Computed values

Within DFT (r2SCAN), the (10-11) surface of Li3Ti3Ta5Ir8Si8 (R3m) (remark: may be polar) is found to have a surface energy of 2.02 J/m^2.
Within DFT (r2SCAN), Ti2AgN (P-3m1) is found to have a net magnetization of 0.00 Bohr magnetons per atom.
Within DFT (r2SCAN), the (-3 2 1) facet of Hf2Ir2Rh5Sb7Ta4 (P1, No. 1) (remark: may be polar) is found to have a surface energy of 1.78 J/m^2.
I2Y (P-3m1, No. 164) was studied in r2SCAN+rVV10, where its volumetric mass density equals 5.31 g/cm3, its ΔE vs. competing phases equals 70 meV per atom, its cohesive energy of the solid equals 3.84 eV/atom and its DOS at the Fermi level equals 0.59 per eV per atom.
The (0 1 0) facet of Al31As31PoZn (Cm, No. 8) was studied in DFT (r2SCAN), where its surface energy equals 0.81 J/m^2.
Within r2SCAN+rVV10, Mg2Rb4S5 (P1, No. 1) is found to have a theoretical VBM–CBM gap of 2.92 eV.
Within r2SCAN+U+rVV10, GeMoO24P6Ti2 (R3, No. 146) is found to have a theoretical VBM–CBM gap of 2.35 eV.
TiMn2Co4Sb3 (P42/nmc) was studied in DFT (r2SCAN), where its shear modulus G equals 76 GPa and its tensile modulus equals 195 GPa.
Within DFT (PBEsol), a neutral N vacancy in N2UZr (R-3m, No. 166) is found to have a total magnetic moment change ΔM upon vacancy formation of 0.76 μB.
Within r2SCAN+rVV10, NaSrZr2Zn6 (R3m) is found to have a net magnetization of 0.00 Bohr magnetons per atom.
Ge3Ir5 (Pbam, No. 55) was studied in DFT (r2SCAN), where its volumetric mass density equals 16.69 g/cm3, its ΔE vs. competing phases equals 156 meV per atom, its cohesive energy of the solid equals 6.00 eV/atom and its DOS at the Fermi level equals 0.40 per eV per atom.
Within an optimally tuned hybrid with spin-orbit coupling, Cs4Rb2MgV2PoO8 (P-3m1) is found to have a theoretical VBM–CBM gap of 3.26 eV.
Within DFT (r2SCAN), Al2S5Zn2 (P21, No. 4) is found to have a volumetric mass density of 3.06 g/cm3, a ΔE vs. competing phases of 15 meV per atom and a cohesive energy of the solid of 3.91 eV/atom.
The (1 0 0) facet of GaIn3Pd3Rh (P4/nmm, No. 129) was studied in DFT (r2SCAN), where its E_vac − EF equals 4.60 eV.
CaF2-type platinum dialuminide was studied in DFT (r2SCAN), where its volumetric mass density equals 8.04 g/cm3, its ΔE vs. competing phases equals -30 meV per atom, its cohesive energy of the solid equals 5.25 eV/atom and its DOS at the Fermi level equals 0.38 per eV per atom. As measured, it has a density of 7.963 g/cm³ (X-ray).
Within r2SCAN+rVV10, the (1 0 0) facet of Ga4PdRh2 (P4/mmm, No. 123) is found to have a surface energy of 1.28 J/m^2.
Sr3ZrO5 (P4/mbm) was studied in r2SCAN+rVV10, where its volumetric mass density equals 5.06 g/cm3, its ΔE vs. competing phases equals 56 meV per atom and its cohesive energy of the solid equals 6.22 eV/atom.
Ag2Ga2TeSe3 (C2) was studied in HSE06 with spin-orbit coupling, where its theoretical VBM–CBM gap equals 1.26 eV.
Within r2SCAN+rVV10, Hf2O6RbY (P-31m, No. 162) is found to have a volumetric mass density of 5.50 g/cm3, a ΔE vs. competing phases of 170 meV per atom and a cohesive energy of the solid of 6.97 eV/atom.
Within DFT (r2SCAN), O6Pb2SbY (P2/c, No. 13) is found to have an atomic volume of 14.4 Å3/atom. In experiments on O6Pb2SbY (C2/c), the volume is 14.33 Å³/atom (300 K, diffraction).
Within DFT (r2SCAN), B6CLi (Amm2, No. 38) is found to have an E_form of -0.20 eV/atom.
Within DFT (r2SCAN), UAl2Si (P4/mmm) is found to have a volumetric mass density of 7.27 g/cm3, a ΔE vs. competing phases of -6 meV per atom, a cohesive energy of the solid of 4.64 eV/atom and a DOS at the Fermi level of 0.53 per eV per atom.
CuNbO6W (P-421m, No. 113) was studied in DFT (r2SCAN), where its E_form equals -2.19 eV/atom.
Within DFT (r2SCAN), the (02-21) facet of Ni9Pt7 (R-3m, No. 166) is found to have a surface energy of 2.03 J/m^2.
Within hybrid DFT (HSE06), AlTe (aluminium monotelluride) (P21/c, No. 14) is found to have a theoretical smallest valence-to-conduction band separation at the same k-point of 2.31 eV.
The (001) surface of Zr2VW2ReO16 (P-1) was studied in band alignment in G0W0 (on r2SCAN's bands), where its ionization energy (G0W0) equals 9.72 eV and its EA (G0W0, most stable surface) equals 7.29 eV.
Within hybrid DFT (HSE06), Mg2O12Sr4TeW (P-1, No. 2) is found to have a theoretical VBM–CBM gap of 4.67 eV.
Within hybrid DFT (HSE06), O5RbTi2Tl (P21/c, No. 14) is found to have a theoretical VBM–CBM gap of 4.49 eV.
MgBeTe2 (I-42d) was studied in DFT (r2SCAN), where its bulk elastic modulus equals 47 GPa.
Within hybrid DFT (HSE06), N8Si5Yb2 (Pmn21, No. 31) is found to have a theoretical VBM–CBM gap of 2.44 eV.
The (10-13) surface of AgHgAl (P-3m1) was studied in DFT (r2SCAN), where its E_vac − EF equals 4.15 eV.
Within r2SCAN+rVV10, the (1 0 0) facet of As10CdCs4Sb4 (C2, No. 5) (remark: perhaps lowered by a distortion) is found to have a surface energy of 0.17 J/m^2.